{"formula": "epsilon-MoO3", "xc": "r2SCAN+rVV10", "pressure coefficient of the highest-frequency mode [cm-1/GPa]": -0.5, "Gruneisen parameter of the highest phonon mode": -0.02, "minimum mode Grüneisen parameter γ_min (ω ≥ 50 cm-1)": -0.65, "incompressibility [GPa]": 41}
{"formula": "Ti2AlN", "sg": "R3m, rhombohedral", "xc": "DFT-r2SCAN", "pressure coefficient of the highest-frequency mode [cm-1/GPa]": 4.3, "Gruneisen parameter of the highest phonon mode": 1.19, "minimum mode Grüneisen parameter γ_min (ω ≥ 50 cm-1)": 1.19, "incompressibility [GPa]": 166, "measured": "Ti2AlN (MAX 211): bulk modulus 169 GPa (anvil cell compression)"}
{"formula": "Cs2CrO4", "sg": "Pnma, orthorhombic", "xc": "DFT-r2SCAN", "pressure coefficient of the highest-frequency mode [cm-1/GPa]": 7.5, "Gruneisen parameter of the highest phonon mode": 0.20, "minimum mode Grüneisen parameter γ_min (ω ≥ 50 cm-1)": 0.02, "incompressibility [GPa]": 25}
{"formula": "perovskite CaIrO3", "xc": "DFT-r2SCAN", "pressure coefficient of the highest-frequency mode [cm-1/GPa]": 6.3, "Gruneisen parameter of the highest phonon mode": 1.96, "minimum mode Grüneisen parameter γ_min (ω ≥ 50 cm-1)": 0.1, "incompressibility [GPa]": 191, "measured": "bulk modulus 198 GPa (single crystal, single-crystal compression to 8 GPa)"}
{"formula": "rhombohedral B4C", "xc": "DFT-r2SCAN", "pressure coefficient of the highest-frequency mode [cm-1/GPa]": 4.2, "Gruneisen parameter of the highest phonon mode": 0.57, "minimum mode Grüneisen parameter γ_min (ω ≥ 50 cm-1)": -0.03, "incompressibility [GPa]": 234, "measured": "bulk modulus 241 GPa (polycrystal, 295 K, ultrasonic pulse-echo overlap)"}
{"formula": "AgCoS2", "sg": "R-3m, rhombohedral", "xc": "DFT-r2SCAN", "pressure coefficient of the highest-frequency mode [cm-1/GPa]": 4.0, "Gruneisen parameter of the highest phonon mode": 0.96, "minimum mode Grüneisen parameter γ_min (ω ≥ 50 cm-1)": -1.0, "incompressibility [GPa]": 97}
{"formula": "CuC2S2O6F6", "sg": "P-1, triclinic", "xc": "r2SCAN+rVV10", "pressure coefficient of the highest-frequency mode [cm-1/GPa]": 1.8, "Gruneisen parameter of the highest phonon mode": 0.03, "minimum mode Grüneisen parameter γ_min (ω ≥ 50 cm-1)": -0.01, "incompressibility [GPa]": 20}
{"formula": "PbTi3O7", "sg": "P21/m", "xc": "DFT-r2SCAN", "pressure coefficient of the highest-frequency mode [cm-1/GPa]": 5.7, "Gruneisen parameter of the highest phonon mode": 1.02, "minimum mode Grüneisen parameter γ_min (ω ≥ 50 cm-1)": -0.36, "incompressibility [GPa]": 147}
{"formula": "Na4CdP2", "sg": "R-3m, rhombohedral", "xc": "r2SCAN+rVV10", "pressure coefficient of the highest-frequency mode [cm-1/GPa]": 10.0, "Gruneisen parameter of the highest phonon mode": 0.75, "minimum mode Grüneisen parameter γ_min (ω ≥ 50 cm-1)": -0.5, "incompressibility [GPa]": 26}
{"formula": "TiRu7O16", "sg": "Immm, orthorhombic", "xc": "DFT-r2SCAN", "pressure coefficient of the highest-frequency mode [cm-1/GPa]": 4.8, "Gruneisen parameter of the highest phonon mode": 1.70, "minimum mode Grüneisen parameter γ_min (ω ≥ 50 cm-1)": -3.5, "incompressibility [GPa]": 258}
{"formula": "Fe2As", "sg": "P4/nmm, tetragonal", "xc": "DFT-r2SCAN", "pressure coefficient of the highest-frequency mode [cm-1/GPa]": 2.6, "Gruneisen parameter of the highest phonon mode": 0.98, "minimum mode Grüneisen parameter γ_min (ω ≥ 50 cm-1)": -0.9, "incompressibility [GPa]": 107, "measured": "bulk modulus 168.6 GPa (high-pressure synchrotron X-ray diffraction)"}
{"formula": "BaPd2As2", "sg": "I4/mmm, tetragonal", "xc": "DFT-r2SCAN", "pressure coefficient of the highest-frequency mode [cm-1/GPa]": 5.2, "Gruneisen parameter of the highest phonon mode": 2.23, "minimum mode Grüneisen parameter γ_min (ω ≥ 50 cm-1)": 1.3, "incompressibility [GPa]": 82}
{"formula": "kagome FeSn", "xc": "DFT-r2SCAN", "pressure coefficient of the highest-frequency mode [cm-1/GPa]": 4.4, "Gruneisen parameter of the highest phonon mode": 1.56, "minimum mode Grüneisen parameter γ_min (ω ≥ 50 cm-1)": 0.1, "incompressibility [GPa]": 93}
{"formula": "infinite-layer SrFeO2", "xc": "r2SCAN+U", "pressure coefficient of the highest-frequency mode [cm-1/GPa]": 6.4, "Gruneisen parameter of the highest phonon mode": 1.34, "minimum mode Grüneisen parameter γ_min (ω ≥ 50 cm-1)": 0.45, "incompressibility [GPa]": 109}
{"formula": "perrierite-type Sr4Ti5Si4O22", "sg": "C2/m, monoclinic", "xc": "DFT-r2SCAN", "pressure coefficient of the highest-frequency mode [cm-1/GPa]": 8.3, "Gruneisen parameter of the highest phonon mode": 1.04, "minimum mode Grüneisen parameter γ_min (ω ≥ 50 cm-1)": -1.2, "incompressibility [GPa]": 139}
{"formula": "BaSn3", "sg": "P63/mmc, hexagonal", "xc": "DFT-r2SCAN", "remark": "In frozen waves, with the same functional and other k-points, the mode nearest to the one at 146 cm⁻¹ lies at 132, so that frequency is doubtful", "pressure coefficient of the highest-frequency mode [cm-1/GPa]": 2.0, "Gruneisen parameter of the highest phonon mode": 0.50, "minimum mode Grüneisen parameter γ_min (ω ≥ 50 cm-1)": 0.3, "incompressibility [GPa]": 34}